Simulation summary

PET-OMat-S (machine-learned potential) predicts that B2 AuMg in Pm-3m has a volume of 18.0 Å³ per atom. As measured, it has a volume of 17.48 Å³/atom (diffraction).
rev-vdW-DF2 gives CsSnBrI2 perovskite in P4/mmm a volume of 46.4 Å³ per atom.
PBE gives orthorhombic SnGeO<sub>2</sub>S<sub>2</sub> in No. 65 (at 8 GPa) a volume of 14.9 Å³ per atom.
PBEsol gives Ag2H6SeSO10 in P1, no. 1 a volume of 11.5 Å³ per atom.
PBE predicts that PrNi2Cu4Tl6 in Cmm2 has a volume of 19.4 Å³ per atom.
PBE gives orthorhombic Co-Pt-Pd-Mn compound CoPtPdMn in No. 47 (-2.4% uniaxial strain along [010]) a volume of 13.8 Å³ per atom.
PBE predicts that cubic gold cadmium antimonide AuCdSb in No. 216 (-1.2% uniaxial strain along [001]) has a volume of 24.7 Å³ per atom.
PET-OMat-S+D3(BJ) (machine-learned potential) predicts that trigonal Hf<sub>2</sub>P<sub>2</sub>S in No. 164 has a volume of 17.5 Å³ per atom.
MACE-MPA-0 (machine-learned potential) gives tetragonal strontium hafnium titanium oxide Sr<sub>2</sub>HfTiO<sub>6</sub> in No. 87 (-1% uniaxial strain along [110]) a volume of 13.0 Å³ per atom.
PET-OMat-S (machine-learned potential) predicts that rhombohedral ordered CdS<sub>0.2</sub>Te<sub>0.8</sub> in No. 160 (+0.8% uniaxial strain along [11-20]) has a volume of 34.3 Å³ per atom.
PBE gives trigonal ordered W<sub>0.5</sub>Mo<sub>0.5</sub>N in No. 156 (-4.5% biaxial strain in the (0001) plane) a volume of 9.6 Å³ per atom.
MACE-MPA-0 (machine-learned potential) predicts that orthorhombic Pd-Ni-Sn compound PdNi<sub>5</sub>Sn<sub>2</sub> in No. 25 has a volume of 13.5 Å³ per atom.
SevenNet-0 (machine-learned potential) gives orthorhombic barium lead zirconium oxide BaPbZr<sub>2</sub>O<sub>6</sub> in No. 25 (+0.5% uniaxial strain along [010]) a volume of 15.4 Å³ per atom.
PBEsol gives cubic gallium yttrium nitride GaY<sub>3</sub>N<sub>4</sub> in No. 215 a volume of 16.1 Å³ per atom.
PET-OMAD-S (machine-learned potential) gives monoclinic Ge<sub>11</sub>Si in No. 8 (+1% biaxial strain in the (010) plane) a volume of 22.8 Å³ per atom.
PBEsol predicts that TiWTaC3 in P3m1 has a volume of 10.4 Å³ per atom.
PBEsol gives half-Heusler TiCoAs in No. 216 (at 5 GPa) a volume of 13.8 Å³ per atom.
PBEsol predicts that hexagonal Pd<sub>3</sub>Ni<sub>3</sub>GeSi<sub>2</sub> in No. 174 (+2.4% biaxial strain in the (0001) plane) has a volume of 12.7 Å³ per atom.
PBEsol gives hexagonal KAs<sub>4</sub>O<sub>6</sub>I in No. 191 (+1.5% biaxial strain in the (0001) plane) a volume of 18.9 Å³ per atom. Experimentally, unstrained KAs4O6I (P6/mmm) has a volume of 18.35 Å³/atom (diffraction).
PET-OMat-S (machine-learned potential) predicts that cubic rubidium hexabromotellurate(IV) has a volume of 38.3 Å³ per atom.
PBEsol gives ZnSiN2 in P3m1 (+1.5% biaxial strain in the (0001) plane) a volume of 10.7 Å³ per atom.
PBE predicts that orthorhombic SnSi<sub>2</sub>O<sub>6</sub> in No. 21 has a volume of 16.5 Å³ per atom.
r²SCAN gives rhombohedral LiTaO<sub>3</sub> (lithium metatantalate) in No. 167 (+4.5% biaxial strain in the (0001) plane) a volume of 11.3 Å³ per atom. Experiment gives unstrained LiTaO3 (R3c) a volume of 10.57 Å³/atom (293 K, diffraction).
LDA predicts that TiNbW2S4Se4 in P-6m2, no. 187 has a volume of 18.6 Å³ per atom.